ZnCd2Te3 (Cmc21, #36), (010) in-plane biaxial strain of -1%
functional: bond-order (force field)
cell volume per atom: 31 A^3/atom

HfTi2Sr3O9 (P4/mmm, #123), +2.25% biaxial strain in (001), no Poisson relaxation
functional: PBE
remark: doubtful
direction-averaged hole mass m_h (harmonic mean): 1.356 m0
strain energy per atom: 14.83 meV/atom

Fe2PdCo3 (P3m1, #156)
functional: PBEsol
crystal density: 9.437 g/cm^3
average nearest-neighbour interatomic distance: 2.452 Å
cell parameter a: 2.571 Å
lattice parameter c: 12.14 Å
average nearest-neighbor distance at the 12-coordinate Fe site: 2.519 Å

Al3In2NP4 (Cm, #8), (010) in-plane biaxial strain of -2%
functional: PBEsol
distance from nitrogen to the furthest atom in its first coordination sphere: 2.184 Å
out-of-plane strain normal to (010): 1.462 %

Ti2WZrN4 (P-3m1, #164)
functional: revTPSS
remark: doubtful: it includes the strain energy of another functional's geometry
formation energy per atom: -1.2 eV atom⁻¹

Pd5Sr (P6/mmm, #191)
functional: MACE-MPA-0 (machine-learned potential)
isotropic shear modulus μ (Hill approximation): 43.49 GPa
modulus of elasticity (Hill average): 113.2 GPa
elastic stiffness coefficient c11: 142.0 GPa
elastic stiffness coefficient c12: 63.26 GPa
elastic stiffness coefficient c13: 68.16 GPa
elastic stiffness coefficient c33: 181.1 GPa

KCeHf2O6 (Amm2), at 15 GPa
functional: PBEsol
cell volume per atom: 13 A^3/atom

BeSeO4 (I-4, #82), lattice parameters set to BeSO4 values
functional: LAK
m_e*: 0.64 m0

ZrSSe, sheet, +3% biaxial strain in its plane
functional: optB88-vdW
m_e*: 0.56 m0

CoAl3 (Pm-3m), +2.4% uniaxial strain along [111], other dimensions held
functional: EAM (force field)
remark: without LO-TO splitting
highest-frequency Γ mode without LO–TO splitting: 373 1/cm

Sn2SrCaO6 (P4/mmm, #123)
functional: PW91
remark: doubtful
direction-averaged hole mass m_h (harmonic mean): 1.057 m0

layered perovskite TiSr2O4, (110) in-plane biaxial strain of +1%
functional: PW91
remark: doubtful
m_e*: 0.62 m0

α-SnCsBr3, -1% [110] uniaxial strain
functional: PBE
direction-averaged hole mass m_h (harmonic mean): 0.071 m0
strain energy per atom: 0.211 meV/atom
σ_uniaxial (tensile > 0): -0.165 GPa

cubic PbCsF3
functional: PBE+SOC
cell volume per atom: 23 A^3/atom
experimental value: volume = 22.12 Å³/atom (diffraction)

TiHfSr2O6 (Pmm2, #25)
functional: PBEsol
remark: doubtful
direction-averaged hole mass m_h (harmonic mean): 1.313 m0

Zn3Ge3P4F4 (Imm2)
functional: PBE
formation energy per atom: -0.7 eV atom⁻¹

Ba10P5ClBr4 (R-3m, #166)
functional: PET-OMat-S (machine-learned potential)
lowest zone-centre optic mode frequency (negative when imaginary): 14.68 1/cm

ZrHfN2 (P4/nmm, #129), (001) in-plane biaxial strain of -1%
functional: PBE
calculated band gap E_g: 0.0 eV

Sn6PdAu5 (P-3m1, #164)
functional: SevenNet-0 (machine-learned potential)
bulk elastic modulus: 70 GPa

MoZr3N4 (Cmmm, #65), +0.75% [010] uniaxial strain
functional: PBEsol
cell parameter a: 6.290 Å
cell length b: 9.040 Å
lattice parameter c: 3.188 Å
crystal density: 7.796 g/cm^3
average nearest-neighbour interatomic distance: 2.239 Å
shortest N–X distance (X in the first shell): 2.239 Å

L12 Al3Sc
functional: PBE
DOS within ~0.2 eV of E_F: 0.328 states/eV per atom
average Fermi velocity: 7.162 10⁵ m/s

TaO2Cl (P4/mmm, #123)
functional: HSE06@PBE
calculated band gap E_g: 3.0 eV

Ga3In2Sb5 (R3m, #160)
functional: LDA
remark: doubtful: it includes the strain energy of another functional's geometry
formation energy per atom: -0.1 eV atom⁻¹

IrCoPt2O6 (Cmmm)
functional: PBE+U
cell volume per atom: 11 A^3/atom